formula	space group	case	theory	remark	result	lab value
La2AgAuO4	P-1	1 + 1 superlattice	r²SCAN	-	electron effective mass 0.62 electron masses	-
Ti6HfAl	P-6m2	superlattice period 1 + 1	vdW-DF3-opt1	-	density of states within about 0.4 eV of the Fermi level 1.168 states/eV per atom	-
FeRuN4	P2_12_12	superlattice period 2 + 2	mBEEF	-	density of states within about 0.4 eV of the Fermi level 0.468 states/eV per atom	-
Ca4AgAuO6	C2/m	1 + 1 superlattice	PBEsol	-	volume 13 Å³ per atom	-
CoPdMn2	R-3m	-	r²SCAN	doubtful	formation energy -0.1 eV per atom	-
BaSrHgSn	P4/mmm	superlattice period 2 + 2	MS-PBEl	-	density of states within about 0.4 eV of the Fermi level 0.514 states/eV per atom	-
cubic perovskite sodium niobate	-	-	PBEsol	-	formation energy -2.6 eV per atom	NaNbO3 (orthorhombic, Pbcm): formation enthalpy = -1287 kJ/mol (298 K)
CoIrNiPtCu6	P1	superlattice period 2 + 2	HSE06	doubtful: it includes the strain energy of another functional's geometry	formation energy -0.1 eV per atom	-
ZrTiMn2Co2	P-4m2	2 + 2 superlattice	r²SCAN	doubtful	computed band gap 0.0 eV	-
1T-titanium disulfide	-	-	LDA	-	computed band gap 0.0 eV	band gap = 0.3 eV (CdI2 type, single crystal)
Pt6AgAu	P4/mmm	superlattice period 1 + 1	PBEsol	-	density of states within about 0.4 eV of the Fermi level 0.969 states/eV per atom	-
Ni2Sn2Al	P-3m1	-	HSE12s	-	computed band gap 0.0 eV	-
NiPtAl4	Pmmn	superlattice period 2 + 2	r²SCAN	-	density of states within about 0.4 eV of the Fermi level 0.398 states/eV per atom	-
MnFeNi4GaSi	P4mm	superlattice period 2 + 2	PBEsol+DMFT	-	largest lasting moment of a d shell in the paramagnet 3.324 μB; largest instantaneous moment of a d shell 3.515 μB	-
Ce2IrPtSi2	Imm2	superlattice period 1 + 1	TM	-	formation energy -1.0 eV per atom	-
Mn3Ni	P-6m2	-	PBEsol	-	volume 10 Å³ per atom	-
NbMoW6	Pmmn	superlattice period 2 + 2	PBEsol	-	density of states within about 0.4 eV of the Fermi level 0.468 states/eV per atom; shear modulus (Hill average) 143.9 GPa; Young's modulus (Hill average) 372.0 GPa; Poisson's ratio (Hill average) 0.293; longitudinal speed of sound in a polycrystal 5.385 km/s; transverse speed of sound in a polycrystal 2.915 km/s	-
NaLiB2C2	P-3m1	1 + 1 superlattice	PBEsol	-	electron effective mass 0.41 electron masses	-
ordered NbSe0.5S0.5	Pmm2	superlattice period 1 + 1	SOGGA	-	density of states within about 0.4 eV of the Fermi level 0.578 states/eV per atom; shear modulus (Hill average) 99.16 GPa; Young's modulus (Hill average) 251.5 GPa; Poisson's ratio (Hill average) 0.268; longitudinal speed of sound in a polycrystal 6.392 km/s; transverse speed of sound in a polycrystal 3.598 km/s	-
RuCo	Pmma	-	PBEsol	-	lattice constant a 4.067 Å; lattice constant b 2.612 Å; lattice constant c 4.411 Å; density 11.34 g/cm³; mean distance to the nearest neighbour 2.490 Å; mean distance from Ru to its 12 nearest neighbours 2.557 Å	-
Sr2Zn2In4SnPb	P4mm	superlattice period 1 + 1	PBEsol	-	volume 26 Å³ per atom	-
LiCu3	I4/mmm	-	r²SCAN	-	density of states within about 0.4 eV of the Fermi level 0.276 states/eV per atom	-
ordered Cd0.5Hg0.5O	Pmma	superlattice period 1 + 1	r²SCAN+D3(BJ)	-	volume 14 Å³ per atom	Cd0.5Hg0.5O (C2/m): volume = 15.04 Å³/atom (diffraction)
Ni2Al	I4/mcm	-	HSE06	-	volume 12 Å³ per atom	-
FePdNi4	P-3m1	2 + 2 superlattice	LDA	-	density of states within about 0.4 eV of the Fermi level 1.375 states/eV per atom; spin polarisation near the Fermi level -52.20 %; largest spin moment on one atom 2.518 μB	-
ScTiGe	P4/nmm	-	PET-OMat-S (machine-learned potential)	-	volume 19 Å³ per atom	-
Cd2SiGeN4	I-4	superlattice period 1 + 1	TM	-	volume 12 Å³ per atom	-
CoNiAu2Cu2In2	Pmmm	superlattice period 2 + 2	r²SCAN	not the ground state	magnetic moment 0.2 μB per atom	-
AgAuZnGeTe4	P2	2 + 2 superlattice	r²SCAN	-	density 6.557 g/cm³; mean distance to the nearest neighbour 2.668 Å; lattice constant a 6.292 Å; lattice constant b 12.19 Å; lattice constant c 6.296 Å; β of the conventional cell 90.00 °	-
Mg2RuCu	P4/mmm	-	PBEsol	-	formation energy 0.0 eV per atom	-
Cs2LuScTe4	R-3m	2 + 2 superlattice	r²SCAN+D3(BJ)	-	volume 37 Å³ per atom	-
TlAgSe	P4/nmm	-	MS2	-	computed band gap 0.3 eV	-